DFT results

At the PBEsol level, Cd2MgZnAs2I2 [Pm] (1 + 1 superlattice) shows a volume of 31.3 Å³ per atom. In experiments on Cr (Im-3m), the volume is 11.99 Å³/atom (diffraction). At the PBEsol level, bcc Cr shows a volume of 11.1 Å³ per atom. At the PBEsol level, AgAuO [Cmme] shows a volume of 17.1 Å³ per atom. At the MACE-MPA-0 (machine-learned potential) level, SnP [P-3m1] (remark: doubtful: it relaxed to a cell whose proportions differ from the given one's by over 8%) shows a volume of 25.1 Å³ per atom. At the PET-OMat-S (machine-learned potential) level, MnCoPtNi [Pmmm] shows a volume of 12.5 Å³ per atom. At the MACE-MPA-0+D3(BJ) (machine-learned potential) level, CuAu-ordered GaAlAs2 [P-4m2] shows a volume of 22.9 Å³ per atom. According to PBEsol, Pb2CSi [R3m] has a volume of 23.8 Å³ per atom. At the PBEsol level, BaSrZrTiO6 [Pm] (1 + 1 superlattice) shows a volume of 13.4 Å³ per atom. According to PET-OMAD-S (machine-learned potential), InGaAsP [Pmm2] (1 + 1 superlattice) has a volume of 24.0 Å³ per atom. At the PET-OMat-S (machine-learned potential) level, CdHgZn2Se2Te2 [Pc] (2 + 2 superlattice) shows a volume of 29.9 Å³ per atom. At the MACE-MPA-0 (machine-learned potential) level, Ta2CN [P-6m2] (2 + 2 superlattice) shows a volume of 11.2 Å³ per atom. At the PET-OMat-S (machine-learned potential) level, InAlSb2 [R3m] shows a volume of 33.2 Å³ per atom.